Computed values

hexagonal yttrium indate in P63cm | HSE | calculated min. direct gap 3.91 eV | crystallographic density Dx 6.00 g/cm3 | ΔE vs. competing phases 1 meV per atom
B20 rhodium monosilicide in P213 | r2SCAN+DMFT at 600 K with a fixed double counting | relative DMFT spectral weight of the magnetic ions at the poorer gap edge (taken as 0 for no gap or a gap set by a wide band) 0.00 %
orthorhombic bismuth chromite | r2SCAN+U | atomic volume 11.7 A^3/atom [measured: BiCrO3 (C2/c): volume = 11.77 Å³/atom (80 K, diffraction)]
Bi3Ni in Pnma | r2SCAN+rVV10 | net spin moment 0.00 μB/atom
InLaSr in Pnma | r²SCAN | atomic volume 35.0 A^3/atom
gallium antimonate in Cmmm | r²SCAN | calculated band gap 1.93 eV
Ni6O7 in P-1 | r2SCAN+U | crystallographic density Dx 6.22 g/cm3 | ΔE vs. competing phases 56 meV per atom
ordered HgTe0.8S0.2 in R3m, (11-20) surface plane | r2SCAN+rVV10 | ionization potential (IP) 5.16 eV
AgNa2P in Cmcm | r²SCAN | net spin moment 0.00 μB/atom
Ca3NP in Pm-3m | r²SCAN | calculated band gap 1.14 eV
V4AlC3 MAX phase in P63/mmc | a learned potential, Reuss's bound at 300 K, on a structure that the potential relaxed and DFT didn't | Reuss bulk modulus at room temperature from a machine-learning interatomic potential 215.9 GPa
GeMgMn in P-62m, double counting: fixed, bands: r2scan, kelvin: 600 | r2SCAN+DMFT at 600 K with a fixed double counting | relative DMFT spectral weight of the magnetic ions at the poorer gap edge (taken as 0 for no gap or a gap set by a wide band) 0.00 % | DMFT lasting moment m averaged over the Mn sites 3.15 μ_B
AlGe3Ni4 in Cm | r²SCAN | net spin moment 0.00 μB/atom
MoRe2Ti in Fm-3m | r²SCAN | atomic volume 15.1 A^3/atom
KSbSn in P63mc | r²SCAN | K0 24 GPa
Cs2HfS3 in Cmcm | r²SCAN | atomic volume 33.7 A^3/atom
La3N6Ta2 in I4/mmm | r²SCAN | enthalpy of formation -1.64 eV atom⁻¹
B2CoFe in Pmc21 | r2SCAN+DMFT at 600 K with a fixed double counting, paramagnetic | DMFT spectral gap in the paramagnetic state 0.0 eV | equal-time local moment from DMFT 1.797 μ_B | long-time μ_loc (DMFT) 0.64 μ_B
kagome Fe3Sn2 | r²SCAN | K0 81 GPa
Al3C4Y5 in C2/m | r²SCAN | enthalpy of formation -0.39 eV atom⁻¹
Bi4Fe3MnO12 in P1 | r2SCAN+U | atomic volume 13.4 A^3/atom
half-Heusler PbPdZr | HSE | calculated min. direct gap 1.39 eV
Na4P4O12·4H2O in P-1, (01-1) surface plane | r2SCAN+rVV10 | surface energy 0.30 J/m^2
Fe4Al3Si in I4/mmm | r²SCAN | modulus of elasticity in shear 80 GPa | tensile modulus 191 GPa
CdNi4 in I4/m | PBEsol+DMFT at 600 K with a fixed double counting | relative DMFT spectral weight of the magnetic ions at the poorer gap edge (taken as 0 for no gap or a gap set by a wide band) 0.00 %
CeMn2SnO6 in R3 | a test of r2SCAN+U's magnetic order (no splitting calculated) (remark: not an altermagnet) | average altermagnetic spin splitting (HSE06) 0.000 eV
lithium calcium orthosilicate in I-42m | r2SCAN+rVV10 | crystallographic density Dx 3.00 g/cm3 | ΔE vs. competing phases -26 meV per atom | cohesion energy 5.66 eV atom⁻¹
SbSnTi4 in I4mm | r²SCAN | enthalpy of formation -0.45 eV atom⁻¹
Ba2Hg in I4/mmm | optB86b-vdW | enthalpy of formation -0.42 eV atom⁻¹
N5NaTa3 in Cmcm, (023) surface plane | r²SCAN | surface energy 1.21 J/m^2
hexagonal GeSb4Te7 in P-3m1 | r2SCAN+rVV10 | enthalpy of formation -0.12 eV atom⁻¹ [measured: formation enthalpy = -135.32 kJ/mol (layered tetradymite-like, 298 K, silver-saturated, extrapolated from 455-505 K, EMF of galvanic cells)]
FeSi-type RhSn | r²SCAN | K0 160 GPa